First-principles data

Measurements on GaS (P63/mmc) find an electronic permittivity of 5.3 (hexagonal, along c). With r²SCAN, we obtain for β-GaS in P6_3/mmc, no. 194 (geometry from r2SCAN plus rVV10 nonlocal correlation) an electronic permittivity of 5.86.

Calculations on anglesite (PbSO4) in Pnma with BLYP yield an electronic permittivity of 3.46.

With r²SCAN with independent particles and HSE06's gap, we obtain for rutile ZnF2 (structure from r2SCAN relaxation) an electronic permittivity of 2.25.

As measured, GaP (F-43m) has an electronic permittivity of 9 (zincblende, 298 K). With HSEsol, we obtain for zincblende GaP an electronic permittivity of 8.99.

Calculations on low-BaSi2O5 with HSE yield an electronic permittivity of 2.54.

Calculations on cryolite (Na3AlF6) with PBE0 yield an electronic permittivity of 1.79.

Measurements on LiI (Fm-3m) find an electronic permittivity of 3.8 (tabulated). Calculations on LiI in Fm-3m (on the r2SCAN+rVV10 structure) with r²SCAN with spin-orbit coupling, by independent particles and with the shift to HSE06's gap yield an electronic permittivity of 4.10.

Experimentally, RbI (Fm-3m) has an electronic permittivity of 2.63 (rock-salt, square of optical refractive index). Calculations on B1 RbI with HSE yield an electronic permittivity of 2.59.

Calculations on scheelite-type SrMoO4 in I41/a with HSEsol yield an electronic permittivity of 3.38.

Calculations on BaTm2ZnO5 in Pnma, no. 62 (r2SCAN-D4 optimized structure) with r²SCAN yield an electronic permittivity of 4.18.

With r²SCAN, we obtain for ZnAl2O4 spinel in Fd-3m (on the r2SCAN+D4 structure) an electronic permittivity of 3.22.

In experiments on ZnSiP2 (I-42d), the electronic permittivity is 9.68 (along c, 300 K, infrared reflectivity). With RPBE, we obtain for chalcopyrite ZnSiP2 in I-42d an electronic permittivity of 10.4.

Calculations on tetragonal scheelite BiVO4 (geometry from r2SCAN plus rVV10 nonlocal correlation) with r²SCAN yield an electronic permittivity of 6.51.

With B3LYP, we obtain for sillenite Bi12GeO20 an electronic permittivity of 5.13.

With GGA-PBEsol, we obtain for Cs2W3O9(TeO3) in P6_3, no. 173 an electronic permittivity of 4.57.

Calculations on ErFeO3 orthoferrite with revPBE+D3 yield an electronic permittivity of 11.4.

With r²SCAN, we obtain for Ba2ZnSi2O7 in C2/c, no. 15 (geometry from r2SCAN plus rVV10 nonlocal correlation) an electronic permittivity of 3.01.

With RPBE, we obtain for natisite-type Li2TiGeO5 an electronic permittivity of 3.60.

Calculations on orthorhombic KClO4 with HSE06+D3 yield an electronic permittivity of 2.15.

Experimentally, CsCl (Pm-3m) has an electronic permittivity of 2.6. Calculations on B2 CsCl with HSE yield an electronic permittivity of 2.63.

Calculations on Mn4Nb2O9 in P-3c1, no. 165 with HSE06+D3 (remark: D3 may have made this false) yield an electronic permittivity of 4.64.

As measured, ZnS (F-43m) has an electronic permittivity of 5 (zincblende). Calculations on zincblende ZnS in F-43m, no. 216 (structure from r2SCAN relaxation) with r²SCAN with independent particles and r²SCAN's gap yield an electronic permittivity of 5.63.

In the lab, BaO (Fm-3m) shows an electronic permittivity of 4 (298 K). With GGA-PBEsol, we obtain for rock-salt BaO in Fm-3m an electronic permittivity of 4.28.

With GGA-PBE, we obtain for triclinic Ag2Mo2O7 (remark: it relaxed far from the starting structure) an electronic permittivity of 5.85.